Simulation summary

Compound, Symmetry, System, Method, Average volume per atom [Å^3/atom], measured
trigonal Re₂Pd, No. 164, no spin, r2SCAN, 14.8, -
tetragonal Rb₄SnO₄, No. 114, -, PBE, 23.8, "Rb4SnO4 (P-1): volume 22.45 Å³/atom (293 K, diffraction)"
Ti3Pt2Be, P21/m, -, r2SCAN+rVV10, 15.1, -
rhombohedral BaGeF₆, No. 148, -, HSE06, 18.1, BaGeF6 (R-3m): volume 13.63 Å³/atom (diffraction)
triclinic Be₃H₄ClF, No. 1, -, r2SCAN, 11.7, -
trigonal AgS, No. 164, -, r2SCAN+D4, 20.4, -
orthorhombic PbBiO₂I, No. 63, -, HSE06, 22.8, -
Rh3B, Cmcm, -, r2SCAN, 12.0, -
monoclinic MnNi₄H₃, No. 8, -, r2SCAN, 7.7, -
orthorhombic BiSeI, No. 62, -, rev-vdW-DF2, 33.0, "volume 32.34 Å³/atom (293 K, diffraction)"
cubic Rb₂RhCl₆, No. 225, -, r2SCAN+rVV10, 25.7, -
tetragonal K₂AuH₅, No. 123, -, PBE, 18.3, -
triclinic CH₄O₃Se, No. 2, -, r2SCAN+rVV10, 10.8, -
cubic LiTl, No. 221, -, r2SCAN, 20.5, volume 20.32 Å³/atom (diffraction)
Na2C2O4(CO3), P21/m, -, r2SCAN, 13.7, -
rhombohedral PbPdF₆, No. 166, -, r2SCAN, 13.4, -